[rigid-ion Morse (force field)] orthorhombic ZrSrO3 (Pnma, no. 62), uniaxial [010] strain of -3%: energy relative to the unstrained structure = 12.03 meV atom⁻¹, tension-positive uniaxial stress = -9.461 GPa
[DFT-PBE] Ni2In-type InCu2, at p = 6 GPa: cell volume per atom = 14.7 A^3/atom
[DFT-PBEsol] AlRu2Ga (Fm-3m, no. 225): bulk elastic modulus = 225 GPa
[DFT (LDA)] Sb2AlP2As (Cm): calculated direct band gap = 0.450 eV
[SevenNet-l3i5 (machine-learned potential)] Ru2WNb2Ta (P4mm, no. 99), under biaxial strain of +1.5% in the (110) plane, other dimensions fixed: energy relative to the unstrained structure = 9.792 meV atom⁻¹, average in-plane normal stress (+ tensile, − compressive) = 6.086 GPa
[DFT-PBEsol] VHf4N5 (R-3m, no. 166): theoretical density = 12.86 g/cm3, mean nearest-neighbour distance = 2.196 Å, cell parameter a = 3.139 Å, length of lattice vector c = 37.89 Å, mean distance between the hafnium site and the 6 closest atoms = 2.228 Å
[DFT-PBEsol] Sn2AuCu2Ag (I4mm, no. 107): ΔHf = -0.05 eV per atom
[r2SCAN+D3(BJ)] demicheleite-(Br) (BiSBr) (remark: without LO-TO splitting): highest phonon wavenumber at q = 0 (without LO–TO splitting) = 298 cm^-1 [measured: highest zone-centre phonon = 287 cm⁻¹ (at room temperature, by Raman spectroscopy, on crystals)]
[SevenNet-l3i5 (machine-learned potential)] Zr2SrBa3O8 (Amm2, no. 38), uniaxial [001] strain of -1.5%: energy relative to the unstrained structure = 2.002 meV atom⁻¹, tension-positive uniaxial stress = -2.528 GPa
[LAK] InScZrC (P-6m2, no. 187): calculated E_gap = 0.00 eV
[PBE+D3(BJ)] AlIn2P3 (I-4m2, no. 119): C13 = 56.78 GPa, C33 = 101.6 GPa, C44 = 46.73 GPa
[DFT-PBEsol] Al4GaP5 (R3m, no. 160): cell volume per atom = 20.4 A^3/atom
[DFT (LDA)] MgZn3O4 (I-42m), +0.75% biaxial strain in the (100) plane: calculated direct band gap = 1.074 eV [measured: MgZn3O4 (alloy, P63mc): band gap = 3.83 eV (film, optical absorption)]
[SevenNet-l3i5 (machine-learned potential)] Mg3ZnS4 (Cm): ΔHf = -1.26 eV per atom
[WC] Fe2Pt3Ni3 (Pmmm): magnetic moment per atom = 1.19 μB per atom
[DFT-PBE] Hf2WTi2C5 (R3m), +0.75% uniaxial strain along [1-100]: electronic DOS in a window of about ±0.2 eV centered on the Fermi energy = 0.231 states/eV per atom, energy relative to the unstrained structure = 0.895 meV atom⁻¹, tension-positive uniaxial stress = 3.469 GPa
[PET-OMAD-S (machine-learned potential)] V10Sn3Si3 (P-62m): cell volume per atom = 14.7 A^3/atom
[DFT-r2SCAN] LiAg3O2 (Pn-3m): cell volume per atom = 14.4 A^3/atom [measured: LiAg3O2 (Ibam): volume = 14.10 Å³/atom (diffraction)]
[DFT-PBEsol] cubic LaAlO3 (Pm-3m), +1% biaxial strain in the (111) plane (remark: without LO-TO splitting): highest phonon wavenumber at q = 0 (without LO–TO splitting) = 656 cm^-1
[MACE-MPA-0 (machine-learned potential)] CoMnTa6C8 (C2/m, no. 12), biaxial ε∥ = +1%, (100) plane: energy relative to the unstrained structure = 2.770 meV atom⁻¹, average in-plane normal stress (+ tensile, − compressive) = 4.260 GPa
[DFT (LDA)] Ti2SrBaO6 (Amm2, no. 38), uniaxial [001] strain of -0.75%: effective mass of electrons = 0.59 mₑ
[DFT-PBE] L10 NiZn (P4/mmm): cell volume per atom = 12.0 A^3/atom [measured: volume = 12.19 Å³/atom (diffraction)]
[GFN1-xTB (tight binding)] Al2Ga2P3As (Amm2, no. 38): cell volume per atom = 22.0 A^3/atom
[DFT-PBEsol] Cu2CsI3 (Cmcm, no. 63): calculated E_gap = 2.15 eV
[DFT-PBEsol] NbGaCaSrO6 (I-4, no. 82): ΔHf = -2.81 eV per atom
[PET-MAD-S 1.6 (machine-learned potential)] Ga4Al2N3As3 (P3m1) (remark: without LO-TO splitting): highest phonon wavenumber at q = 0 (without LO–TO splitting) = 753 cm^-1
[DFT-r2SCAN] AlPt (R-3m, no. 166): cell volume per atom = 14.8 A^3/atom
[DFT-PBE] CrB4 (Pnnm, no. 58): ΔHf = -0.31 eV per atom
[LAK] MgSO4 (Cmcm, no. 63), biaxial ε∥ = -0.5%, (001) plane: calculated direct band gap = 6.827 eV
[PET-OMAD-S (machine-learned potential)] alpha-Mg3Sb2, cell parameters taken from Mg3Bi2: frequency of the lowest Γ-point optical mode (negative values denote imaginary frequencies) = 72.60 cm^-1
[PBE+U] Mn3CaSr2O6 (Fmmm, no. 69): highest spin magnetic moment among all atomic sites = 4.410 μ_B
[GLLB-SC] NbTaLiNaO6 (C2, no. 5), biaxial ε∥ = +2%, (100) plane (remark: doubtful): hole eff. mass (directional harmonic avg.) = 4.198 mₑ